{"compound": "NaAg4Sb2", "space_group": "R-3m", "method": "PET-OMAD-S (machine-learned potential)", "bulk modulus B0 [GPa]": 43}
{"compound": "L12 FePd3", "space_group": "Pm-3m", "method": "EAM (force field)", "bulk modulus B0 [GPa]": 197, "experiment": "bulk modulus = 183 GPa (atomically ordered cubic (Cu3Au type), high-pressure powder neutron diffraction)"}
{"compound": "ScTi6Sn6", "space_group": "P6/mmm", "method": "SevenNet-0 (machine-learned potential)", "bulk modulus B0 [GPa]": 85}
{"compound": "NbSiC2", "space_group": "P3m1", "method": "PET-OMat-S (machine-learned potential)", "bulk modulus B0 [GPa]": 187}
{"compound": "In2AlPAs2", "space_group": "I-4m2", "method": "PET-OMat-S+D3(BJ) (machine-learned potential)", "bulk modulus B0 [GPa]": 63}
{"compound": "MoMnAl", "space_group": "I4mm", "method": "PET-OMat-S (machine-learned potential)", "bulk modulus B0 [GPa]": 193}
{"compound": "SrPbRu2O6", "space_group": "Pmn21", "method": "SevenNet-l3i5 (machine-learned potential)", "bulk modulus B0 [GPa]": 165}
{"compound": "NiRu2Co", "space_group": "P-6m2", "method": "MACE-MPA-0 (machine-learned potential)", "bulk modulus B0 [GPa]": 251}